We ran rVV10 on ordered Zr0.5Ti0.5Te2 [No. 12] and found that its density of states within about 0.2 eV of the Fermi level is 0.413 states/eV per atom.
When NbW3 [P4/mmm] is calculated with r2SCAN+rVV10, the density of states within about 0.2 eV of the Fermi level is 0.373 states/eV per atom and the mean Fermi velocity is 8.042 10⁵ m/s.
When TiN [No. 194] (P63/mmc symmetry prior to optimization) is calculated with SCAN, the density of states within about 0.2 eV of the Fermi level is 0.485 states/eV per atom, the mean Fermi velocity is 4.898 10⁵ m/s and the energy relative to the rocksalt structure is 115.9 meV/atom.
We ran HISS on Mn8N [No. 225] and found that its density of states within about 0.2 eV of the Fermi level is 0.423 states/eV per atom, its spin polarisation near the Fermi level is -50.15 % and its largest spin moment on one atom is 4.537 μB.
When Y2Pt3PdAl2 [No. 156] is calculated with r2SCAN, the density of states within about 0.2 eV of the Fermi level is 0.517 states/eV per atom.
When YNbGa [No. 129] (with the lattice vectors of YNbSi) is calculated with PBEsol, the density of states within about 0.2 eV of the Fermi level is 0.850 states/eV per atom, the Drude plasma energy (mean over directions) is 3.805 eV, the Drude plasma energy (in the basal plane) is 4.346 eV, the resistivity times mean free path, ρλ (mean over directions) is 14.82 10⁻¹⁶ Ω m² and the resistivity times mean free path, ρλ (in the basal plane) is 11.78 10⁻¹⁶ Ω m².
We ran PBEsol on TiVTaS6 [No. 156] and found that its density of states within about 0.2 eV of the Fermi level is 0.421 states/eV per atom, its spin polarisation near the Fermi level is 27.54 % and its largest spin moment on one atom is 1.309 μB.
When ZrAu3 [No. 139] is calculated with r2SCAN, the density of states within about 0.2 eV of the Fermi level is 0.531 states/eV per atom, the mean Fermi velocity is 5.602 10⁵ m/s, the Drude plasma energy (mean over directions) is 5.278 eV, the Drude plasma energy (in the basal plane) is 5.624 eV, the Drude plasma energy (along c) is 4.507 eV and the resistivity times mean free path, ρλ (mean over directions) is 11.72 10⁻¹⁶ Ω m².
When ScAuC2 [No. 38] is calculated with WC, the density of states within about 0.2 eV of the Fermi level is 0.377 states/eV per atom and the mean Fermi velocity is 4.282 10⁵ m/s.
When YPd5Te [No. 123] is calculated with vdW-DF3-opt2, the density of states within about 0.2 eV of the Fermi level is 0.419 states/eV per atom.
We ran r2SCAN on ordered Nb2.5Ta0.5Sn [No. 115] and found that its density of states within about 0.2 eV of the Fermi level is 1.148 states/eV per atom.
When L10 AuCu [P4/mmm] is calculated with TASK, the density of states within about 0.2 eV of the Fermi level is 0.271 states/eV per atom and the mean Fermi velocity is 10.55 10⁵ m/s.
We ran LDA on SnPbGe4 [No. 44] (shear strain of +4.5% between the [010] and [100] directions) and found that its density of states within about 0.2 eV of the Fermi level is 0.164 states/eV per atom, its energy relative to the unstrained cell is 3.263 meV/atom and its shear stress is 0.854 GPa.
When Ba2SrNa [No. 47] (with the lattice vectors of Ba2SrCa) is calculated with r2SCAN, the density of states within about 0.2 eV of the Fermi level is 1.085 states/eV per atom, the mean Fermi velocity is 3.109 10⁵ m/s, the Drude plasma energy (mean over directions) is 2.553 eV and the resistivity times mean free path, ρλ (mean over directions) is 28.72 10⁻¹⁶ Ω m².
We ran r2SCAN+SOC on V2IrC [No. 160] and found that its density of states within about 0.2 eV of the Fermi level is 0.493 states/eV per atom and its mean Fermi velocity is 3.176 10⁵ m/s.
We ran optB88-vdW on PtCoO2 [R-3m] and found that its density of states within about 0.2 eV of the Fermi level is 0.220 states/eV per atom and its mean Fermi velocity is 5.221 10⁵ m/s.
When FePd2Cu [P4/mmm] (+1.5% uniaxial strain along [001]) is calculated with r2SCAN, the density of states within about 0.2 eV of the Fermi level is 0.561 states/eV per atom, the mean Fermi velocity is 5.225 10⁵ m/s, the spin polarisation near the Fermi level is -53.68 % and the largest spin moment on one atom is 3.352 μB.
We ran PBEsol on RhCu3 [No. 25] and found that its density of states within about 0.2 eV of the Fermi level is 0.739 states/eV per atom, its shear modulus (Hill average) is 52.78 GPa, its Young's modulus (Hill average) is 145.2 GPa, its Drude plasma energy (mean over directions) is 5.550 eV, its resistivity times mean free path, ρλ (mean over directions) is 7.536 10⁻¹⁶ Ω m² and its Poisson's ratio (Hill average) is 0.375.
We ran r2SCAN on NiSn [P63/mmc] and found that its density of states within about 0.2 eV of the Fermi level is 0.501 states/eV per atom and its mean Fermi velocity is 7.239 10⁵ m/s.
We ran HSE06 on Sc3Ir2Ag [No. 65] (with the lattice vectors of Sc3Ir2Cu) and found that its density of states within about 0.2 eV of the Fermi level is 0.403 states/eV per atom.
When NiAl2 [No. 189] is calculated with PBEsol, the density of states within about 0.2 eV of the Fermi level is 0.372 states/eV per atom.
We ran BEEF-vdW on NbCuNi6 [No. 65] (under an applied pressure of 4 GPa) and found that its density of states within about 0.2 eV of the Fermi level is 1.080 states/eV per atom.
When L12 Mn3Ge [No. 221] ((001)-plane biaxial strain: -2%) is calculated with HSE06, the density of states within about 0.2 eV of the Fermi level is 0.590 states/eV per atom, the spin polarisation near the Fermi level is -56.60 % and the largest spin moment on one atom is 4.304 μB. As measured, unstrained Mn3Ge (Pm-3m) has an ordered moment of 0.87 μB (powder, for Mn, saturation magnetisation per Mn).
We ran SCAN on ZnPtAs [F-43m] and found that its density of states within about 0.2 eV of the Fermi level is 0.362 states/eV per atom and its mean Fermi velocity is 8.138 10⁵ m/s.
When Ti3Al [No. 59] is calculated with PBEsol, the density of states within about 0.2 eV of the Fermi level is 0.936 states/eV per atom.
We ran r2SCAN on Ca3GaO [No. 221] ((001)-plane biaxial strain: -1.6%) and found that its density of states within about 0.2 eV of the Fermi level is 0.630 states/eV per atom.
We ran r2SCAN on Ta3MoGa2C2 [No. 156] and found that its density of states within about 0.2 eV of the Fermi level is 0.409 states/eV per atom.
We ran WC on Hf2PdCu [No. 123] and found that its density of states within about 0.2 eV of the Fermi level is 0.903 states/eV per atom and its mean Fermi velocity is 3.395 10⁵ m/s.
When A15 Nb3Si [No. 223] ((001)-plane biaxial strain: +1%) is calculated with mBEEF, the density of states within about 0.2 eV of the Fermi level is 1.267 states/eV per atom, the energy relative to the unstrained cell is 3.125 meV/atom and the mean in-plane stress, positive in tension is 3.330 GPa.
When Zr2GaP [No. 166] is calculated with r2SCAN+SOC, the density of states within about 0.2 eV of the Fermi level is 0.232 states/eV per atom and the mean Fermi velocity is 3.693 10⁵ m/s.
We ran rev-vdW-DF2 on SrCaPt2Mg [No. 44] (with the lattice vectors of SrCaPt2Ga) and found that its density of states within about 0.2 eV of the Fermi level is 0.408 states/eV per atom.
When W [No. 229] (uniaxial strain ε = +0.75% along [110]) is calculated with HSE06, the density of states within about 0.2 eV of the Fermi level is 0.300 states/eV per atom and the mean Fermi velocity is 9.923 10⁵ m/s.